Calculated properties

Calculations on SrHfO3 (space group Cmcm) with PBE yield a volume of 14 Å³ per atom.
With PET-OMat-S (machine-learned potential), we obtain for the Nb-W compound NbW (space group Cmmm) (uniaxial strain ∥ [010]: +1.5%) a total energy per atom referenced to zero strain of 1.768 meV/atom and a σ (uniaxial, tension positive) of 2.266 GPa.
Calculations on InAlNSb (space group Cm) (at the lattice parameters of InGaNSb) with PBE yield an average nearest-neighbor distance ⟨dNN⟩ of 2.014 angstrom and an average first-shell bond length around the Al site of 1.846 angstrom.
Calculations on Pb6OS5 (space group C2/m) with PBE yield a calculated smallest direct gap of 0.389 eV.
With GFN1-xTB (tight binding), we obtain for Ga4PAs2Sb (space group Amm2) a Hill shear modulus of 28.82 GPa, an E_VRH of 74.35 GPa, a νH of 0.290, an empirically estimated Vickers hardness of 4.353 GPa, a longitudinal wave speed cL in a polycrystal of 4.474 km s⁻¹ and a transverse acoustic velocity vT in polycrystalline form of 2.434 km s⁻¹.
With PET-OMat-S (machine-learned potential), we obtain for the Ta-W-Al compound TaWAl6 (space group P-6m2) a c11 of -15.60 GPa, a c12 of 423.9 GPa, a c13 of 79.10 GPa, a c33 of 219.7 GPa and a c44 of 36.25 GPa.
Calculations on LaTaO4 (space group P2/c) with MACE-MPA-0 (machine-learned potential) yield a volume of 14 Å³ per atom. In the lab, LaTaO4 (Cmc21) shows a volume of 13.70 Å³/atom (diffraction).
Calculations on indium gallium oxide (InGaO3) (space group R32) (biaxial ε∥ = +1.5%, (10-10) plane) with PET-OMAD-S (machine-learned potential) yield a total energy per atom referenced to zero strain of 4.257 meV/atom and a ⟨σ∥⟩ (tension positive) of 4.008 GPa.